First-principles data

## Ti₂Ni in P3̄m1, trigonal
PBEsol results
density: 5.935 g/cm³
mean distance to the nearest neighbour: 2.567 Å
lattice constant a: 2.838 Å
lattice constant c: 6.194 Å
mean distance from the Ti site to its 3 nearest neighbours: 2.567 Å

## Ru₂TiLu in Fm3̄m, cubic
PBEsol results
density: 11.14 g/cm³
mean distance to the nearest neighbour: 2.740 Å
lattice constant a: 6.329 Å
mean distance from Lu to its 8 nearest neighbours: 2.740 Å
mean distance from Ti to its 8 nearest neighbours: 2.740 Å

## IrCu in P-6m2
PBEsol results
density: 16.32 g/cm³
mean distance to the nearest neighbour: 2.628 Å
lattice constant a: 2.653 Å
lattice constant c: 4.270 Å
mean distance from the Ir site to its 12 nearest neighbours: 2.640 Å

## fcc Cu, -1.6% biaxial strain in the (001) plane
PBEsol results
density: 9.428 g/cm³
mean distance to the nearest neighbour: 2.479 Å
shortest distance from Cu to its first shell of neighbours: 2.479 Å
longest distance from Cu to its first shell of neighbours: 2.528 Å
strain normal to the (001) plane: 2.238 %
experiment: unstrained Cu (fcc, Fm-3m): density = 8.92 g/cm³ (298 K)

## rock salt ScAs, +1.2% biaxial strain in the (001) plane
PBEsol results
density: 4.926 g/cm³
mean distance to the nearest neighbour: 2.696 Å
shortest distance from As to its first shell of neighbours: 2.696 Å
longest distance from As to its first shell of neighbours: 2.738 Å
strain normal to the (001) plane: -0.352 %

## Ga₄As₃N in P4̄3m, cubic
PBEsol results
density: 5.548 g/cm³
mean distance to the nearest neighbour: 2.199 Å
lattice constant a: 5.371 Å
mean distance from As to its 4 nearest neighbours: 2.426 Å
mean distance from N to its 4 nearest neighbours: 2.062 Å

## B2 AuLu
PBEsol results
density: 14.69 g/cm³
mean distance to the nearest neighbour: 3.011 Å
lattice constant a: 3.477 Å
mean distance from the Lu site to its 8 nearest neighbours: 3.011 Å
experiment: a = 3.495 Å (diffraction)

## CaWO4 in I41/a
PBEsol results
density: 6.204 g/cm³
mean distance to the nearest neighbour: 1.905 Å
lattice constant a: 5.234 Å
lattice constant c: 11.25 Å
mean distance from W to its 4 nearest neighbours: 1.802 Å
experiment: density = 6.06 g/cm³ (phosphor), a = 5.257, c = 11.372 Å (scheelite)

## Ag₂CoTi in P4mm, tetragonal
PBEsol results
density: 8.976 g/cm³
mean distance to the nearest neighbour: 2.588 Å
lattice constant a: 2.943 Å
lattice constant c: 6.890 Å
mean distance from the Ag site to its first shell of neighbours: 2.909 Å

## InTlS₂-II
PBEsol results
density: 6.790 g/cm³
mean distance to the nearest neighbour: 2.769 Å
lattice constant a: 3.844 Å
lattice constant c: 21.97 Å
mean distance from the Tl site to its 6 nearest neighbours: 3.142 Å
experiment: a = 3.83, c = 22.23 Å (α-NaFeO2 type, 298 K)

## AlB₃N₄ in P4̄3m, cubic
PBEsol results
density: 3.439 g/cm³
mean distance to the nearest neighbour: 1.637 Å
lattice constant a: 3.820 Å
mean distance from B to its 4 nearest neighbours: 1.617 Å
mean distance from Al to its 4 nearest neighbours: 1.778 Å

## ordered Zr₀.₂₅Hf₀.₇₅N in Pm3̄m, cubic
PBEsol results
density: 12.32 g/cm³
mean distance to the nearest neighbour: 2.257 Å
lattice constant a: 4.515 Å
mean distance from the Hf site to its 6 nearest neighbours: 2.257 Å

## BAl₂P₃ in Imm2, orthorhombic
PBEsol results
density: 2.541 g/cm³
mean distance to the nearest neighbour: 2.114 Å
lattice constant a: 3.586 Å
lattice constant b: 10.94 Å
lattice constant c: 5.253 Å
mean distance from the B site to its 4 nearest neighbours: 2.033 Å

## ScCaSiH in P6̄m2, hexagonal
PBEsol results
density: 2.557 g/cm³
mean distance to the nearest neighbour: 2.356 Å
lattice constant a: 4.500 Å
lattice constant c: 4.226 Å
mean distance from the Sc site to its first shell of neighbours: 2.113 Å

## Li4Zn4P3N in P-43m
PBEsol results
density: 3.932 g/cm³
mean distance to the nearest neighbour: 2.244 Å
lattice constant a: 5.510 Å
mean distance from P to its 8 nearest neighbours: 2.447 Å
mean distance from N to its 8 nearest neighbours: 2.231 Å

## PbS₂ in P4₂/mnm, tetragonal
r2SCAN results
density: 5.636 g/cm³
mean distance to the nearest neighbour: 2.637 Å
lattice constant a: 6.353 Å
lattice constant c: 3.961 Å
mean distance from the S site to its 3 nearest neighbours: 2.675 Å

## ordered InAs₀.₇₅Sb₀.₂₅ in P3m1, trigonal
PBEsol results
density: 5.611 g/cm³
mean distance to the nearest neighbour: 2.661 Å
lattice constant a: 4.375 Å
lattice constant c: 14.39 Å
mean distance from the In site to its 4 nearest neighbours: 2.687 Å

## Li₅Y in P6/mmm, hexagonal
PBEsol results
density: 1.593 g/cm³
mean distance to the nearest neighbour: 2.881 Å
lattice constant a: 5.757 Å
lattice constant c: 4.488 Å
mean distance from the Li site to its first shell of neighbours: 2.821 Å

## ordered Rb₀.₇₅Li₀.₂₅I in Pm3̄m, cubic
PBEsol results
density: 3.594 g/cm³
mean distance to the nearest neighbour: 3.544 Å
lattice constant a: 7.089 Å
mean distance from Rb to its 6 nearest neighbours: 3.544 Å
mean distance from Li to its 6 nearest neighbours: 3.544 Å

## A15 AuTa₃ in Pm3̄n, cubic
PBEsol results
density: 17.71 g/cm³
mean distance to the nearest neighbour: 2.665 Å
lattice constant a: 5.176 Å
mean distance from the Au site to its 12 nearest neighbours: 2.894 Å
experiment: a = 5.22 Å (diffraction)

## ordered Ga₀.₂₅Al₀.₇₅As in R3m, rhombohedral
PBEsol results
density: 4.085 g/cm³
mean distance to the nearest neighbour: 2.457 Å
lattice constant a: 4.016 Å
lattice constant c: 39.32 Å
mean distance from the Ga site to its 4 nearest neighbours: 2.458 Å

## AlB2-type LuB₂
PBEsol results
density: 10.02 g/cm³
mean distance to the nearest neighbour: 2.103 Å
lattice constant a: 3.213 Å
lattice constant c: 3.646 Å
mean distance from the Lu site to its 12 nearest neighbours: 2.601 Å
experiment: density = 9.76 g/cm³ (AlB2 type, calculated from lattice constants), a = 3.246, c = 3.704 Å (hexagonal)

## CsCl-type AlRu, -1.6% uniaxial strain along [110]
PBEsol results
density: 8.127 g/cm³
mean distance to the nearest neighbour: 2.556 Å
shortest distance from Al to its first shell of neighbours: 2.556 Å
longest distance from Al to its first shell of neighbours: 2.587 Å
mean transverse strain: 0.442 %
experiment: unstrained AlRu (B2, Pm-3m): density = 7.95 g/cm³

## Cu₂AgRh in P4/mmm, tetragonal
PBEsol results
density: 10.65 g/cm³
mean distance to the nearest neighbour: 2.578 Å
lattice constant a: 4.284 Å
lattice constant c: 2.871 Å
mean distance from the Rh site to its 12 nearest neighbours: 2.702 Å

## Al₂InAs₃ in P3m1, trigonal
PBEsol results
density: 4.429 g/cm³
mean distance to the nearest neighbour: 2.481 Å
lattice constant a: 4.113 Å
lattice constant c: 10.07 Å
mean distance from the As site to its 4 nearest neighbours: 2.520 Å

## SnGaBaH in P3m1, trigonal
PBEsol results
density: 5.834 g/cm³
mean distance to the nearest neighbour: 2.205 Å
lattice constant a: 4.533 Å
lattice constant c: 5.227 Å
mean distance from the Ba site to its 3 nearest neighbours: 2.655 Å

## Mg3S2 in R32
PBEsol results
density: 2.204 g/cm³
mean distance to the nearest neighbour: 2.546 Å
lattice constant a: 6.088 Å
lattice constant c: 9.653 Å
mean distance from the Mg site to its 8 nearest neighbours: 2.971 Å

## CoTe2 in Pnnm
PBEsol results
density: 8.191 g/cm³
mean distance to the nearest neighbour: 2.547 Å
lattice constant a: 5.275 Å
lattice constant b: 6.225 Å
lattice constant c: 3.878 Å
mean distance from the Co site to its 6 nearest neighbours: 2.557 Å
experiment: density = 8 g/cm³ (marcasite, from X-ray cell), a = 5.318, b = 6.319 Å (orthorhombic marcasite, single crystal, 293 K, Pnnm setting, single-crystal X-ray diffraction, on the paper's own axes)

## ordered Zn₀.₅Cd₀.₅S in P4̄m2, tetragonal
PBEsol results
density: 4.592 g/cm³
mean distance to the nearest neighbour: 2.382 Å
mean distance from Zn to its 4 nearest neighbours: 2.340 Å
mean distance from Cd to its 4 nearest neighbours: 2.510 Å

## wurtzite GaSb
PBEsol results
density: 5.568 g/cm³
mean distance to the nearest neighbour: 2.644 Å
lattice constant a: 4.309 Å
lattice constant c: 7.103 Å
mean distance from the Sb site to its 4 nearest neighbours: 2.647 Å
experiment: GaSb (F-43m): density = 5.6137 g/cm³ (single crystal, 298 K)

## CuAgCoMo in F4̄3m, cubic
PBEsol results
density: 10.23 g/cm³
mean distance to the nearest neighbour: 2.581 Å
lattice constant a: 5.961 Å
mean distance from the Ag site to its 12 nearest neighbours: 2.714 Å

## Rb₄IF₃ in Pm3̄m, cubic
PBEsol results
density: 3.357 g/cm³
mean distance to the nearest neighbour: 3.192 Å
lattice constant a: 6.383 Å
mean distance from I to its 6 nearest neighbours: 3.192 Å
mean distance from F to its 6 nearest neighbours: 3.192 Å